DFT results

At the r2SCAN+rVV10 level, Sn5P12S5 in Pm, No. 6 shows a volume of 22.8 Å³/atom.
According to r²SCAN, LiMg5B12 in P6/mmm, No. 191 has a volume of 9.4 Å³/atom.
At the r²SCAN level, ZnGaRhO4 in Imma, No. 74 shows a volume of 10.7 Å³/atom.
According to r²SCAN, monoclinic Rb2MoO4 has a volume of 20.2 Å³/atom. In experiments on it, the volume is 20.24 Å³/atom (diffraction).
At the HSE06 level, Si2CS2 in I-4m2 shows a volume of 18.6 Å³/atom.
At the r²SCAN level, ordered CdGeAs0.5P1.5 in P2221, No. 17 shows a volume of 23.1 Å³/atom.
According to r²SCAN, ordered AgIn0.5Ga0.5TeSe in Pc, No. 7 has a volume of 29.4 Å³/atom.
According to r2SCANh, CdGa25P25S in R3, No. 146 has a volume of 20.3 Å³/atom.